DFT results

trirutile Ta2VO6, collinear AFM, moments changing sign from one (001) plane to the next; DFT (PBEsol); magnetic moment 0.00 μB per atom
NaLiHgTe2 in P-4m2; PET-OMAD-S (machine-learned potential); shear modulus (Hill average) 11.76 GPa; Young's modulus (Hill average) 31.08 GPa; elastic constant C11 47.22 GPa; elastic constant C12 15.02 GPa; elastic constant C13 22.87 GPa; elastic constant C33 45.17 GPa
TaP in P-6m2, hexagonal; PET-OMat-S (machine-learned potential); elastic constant C44 192.7 GPa; Poisson's ratio (Hill average) 0.236; longitudinal speed of sound in a polycrystal 5.760 km/s; transverse speed of sound in a polycrystal 3.387 km/s; elastic Debye temperature 444.1 K
Nb2O5 in Pbam, orthorhombic; SevenNet-0 (machine-learned potential); volume 18.9 Å³ per atom; vs measured: Nb2O5 (C2/c): volume = 11.91 Å³/atom (diffraction)
paraelectric LiNbO3; PBE+rVV10L; formation energy -2.51 eV per atom; vs measured: LiNbO3 (hexagonal, R3c): formation enthalpy = -2.8299 eV/atom (298 K)
InBN2 in P3m1; GW (G0W0 from PBE); calculated band gap 1.60 eV
PbSiGe2 in P3m1, trigonal; DFT (PBEsol); formation energy 0.23 eV per atom
LaPtInSi2 in Pmm2, orthorhombic; DFT (PBE); lattice constant a 4.375 Å; lattice constant b 4.532 Å; lattice constant c 10.39 Å; density 8.139 g/cm³; mean distance to the nearest neighbour 2.662 Å; shortest distance from Si to its first shell of neighbours 2.430 Å